PBE+D3(BJ) gives CuAuClI (#25) (lattice fixed to that of NaAuClI) a computed smallest direct gap of 0.311 eV.
PW91 predicts that wurtzite ZnS (P63mc) has a computed smallest direct gap of 2.029 eV. As measured, ZnS (P63mc) has a band gap of 3.91 eV (2H, 2 K, gap at Gamma).
HSE03 predicts that tetragonal PbTiO3 (P4mm) (+0.8% biaxial strain in the (001) plane) has a computed smallest direct gap of 3.083 eV.
PW91 gives ordered Ge1.5Si1.5N4 (#6) (+1% equibiaxial strain in (100)) a computed smallest direct gap of 3.030 eV.
r²SCAN gives BaAg2ZrTe4 (Cmm2) (+1% uniaxial strain along [010]) a computed smallest direct gap of 1.823 eV.
HSE predicts that ordered AlSb0.25As0.75 (#215) (uniaxial ε_[001] = +3%, ε_⊥ = 0) has a computed smallest direct gap of 1.331 eV.
HSE06@PBE gives Pb2HfSnO6 (P4/mmm) a computed smallest direct gap of 3.627 eV.
HSE06@PBE gives Al2AsPO8 (#16) a computed smallest direct gap of 5.483 eV.
GGA-PBEsol predicts that Li2O (Fm-3m) (+3.6% biaxial strain in the (001) plane, other dimensions held) has a computed smallest direct gap of 4.801 eV.
PBEsol+D3(BJ) predicts that orthorhombic SiP2 (Pbam) (+4.5% shear strain between [010] and [001]) has a computed smallest direct gap of 0.965 eV. As measured, unstrained SiP2 (Pbam) has an optical gap of 1.89 eV (300 K, optical absorption).
GW (G0W0@PBE) gives rock-salt CaO (#225) a computed smallest direct gap of 6.151 eV. When CaO (Fm-3m) is measured, the smallest direct gap is 6.88 eV (NaCl structure, 2 K, at X).
GGA-PBEsol gives KLaTi2O6 (#121) (uniaxial strain ∥ [001]: +1%) a computed smallest direct gap of 1.973 eV.